Simulation summary

We ran HSE06 on NbVC [P2₁/m] and found that its softest optical mode frequency at q = 0 (negative if unstable) is 166.0 cm^-1. When ferroelectric orthorhombic hafnium oxide is calculated with PBEsol, the computed Eg^dir is 4.558 eV. In experiments on HfO2 (monoclinic, P21/c), the smallest direct gap is 5.61 eV (powder, 300 K, diffuse reflectance). When ZrTiAu [I4mm] is calculated with EAM (force field) (remark: doubtful: it relaxed to a cell whose proportions differ from the given one's by over 8%), the volume is 20 Å^3/atom. When C11b Cr₂Al (-0.8% biaxial strain in the (110) plane) is calculated with r²SCAN, the lattice constant a is 2.925 Å, the c is 8.570 Å, the volumetric mass density is 5.934 g/cc, the mean NN distance is 2.425 Å, the d_min(Al–first shell) is 2.593 Å and the longest Al bond length in the first coordination shell is 2.925 Å. As measured, unstrained Cr2Al (I4/mmm) has a density of 5.633 g/cm³ (X-ray). As measured, unstrained Cr2Al (MoSi2 type, I4/mmm) has a = 3.01 Å.